Computed values

According to r²SCAN, RhCuCs<sub>2</sub>F<sub>6</sub> [No. 225] has a median of the optical transition energies of 1.403 eV. According to r²SCAN, La2Ag3Al4Ge [P-4m2] has a ρ of 6.155 g/cm3, an avg. NN distance r<sub>NN</sub> of 2.738 angstrom, a lattice constant a of 4.456 angstrom, a lattice parameter c of 10.62 angstrom and a first-shell ⟨d⟩ at the Ag site of 2.612 angstrom. At the MACE-MPA-0 (machine-learned potential) level, ordered Sn<sub>0.75</sub>Ge<sub>0.25</sub>O<sub>2</sub> [No. 71] (under biaxial strain of -1.6% in the (001) plane) shows an average volume per atom of 11.5 A^3/atom. According to r²SCAN, In4BiSe3 [I4/mmm] has a density of states within about 0.2 eV of the Fermi energy of 0.362 states/eV per atom. At the HSE06+D3 level, CS<sub>2</sub> (carbon disulfide) [No. 136] (under an applied pressure of 6 GPa) shows a volume change of -37.65 %. At the r²SCAN level, γ-titanium aluminide [No. 123] (remark: without LO-TO splitting) shows an ω<sub>max</sub>(Γ) of 314 1/cm. At the r²SCAN level, Pb6CdS7 [I4/mmm] shows an average volume per atom of 26.0 A^3/atom. According to BEEF-vdW, Zn<sub>4</sub>Hg<sub>3</sub>Te<sub>7</sub> [No. 160] (under biaxial strain of -4.5% in the (0001) plane) has an average volume per atom of 31.6 A^3/atom. According to PBEsol, TaTi<sub>2</sub>MgO<sub>6</sub> [No. 146] has a formation energy per atom of -2.79 eV/atom. According to OFR2, Ni (nickel) (+1.5% [111] uniaxial strain) has a density of states within about 0.2 eV of the Fermi energy of 1.485 states/eV per atom, a mean magnitude of the group velocity on the Fermi surface of 3.020 10⁵ m/s, a degree of spin polarisation around E<sub>F</sub> of -78.27 %, a maximum local spin moment of 0.680 Bohr magnetons, an E<sub>strain</sub> of 2.656 meV/atom and a uniaxial tensile stress (negative in compression) of 5.233 GPa. Measurements on unstrained Ni (Fm-3m) find an ordered moment of 0.6 μB (for Ni, reduced to saturation at 0 K). At the MS-PBEl level, WNi2 [Cmcm] (-1% biaxial strain in the (001) plane) shows a density of states within about 0.2 eV of the Fermi energy of 0.732 states/eV per atom. According to MACE-MPA-0 (machine-learned potential), SnFe<sub>2</sub> [No. 194] has a formation energy per atom of 0.19 eV/atom.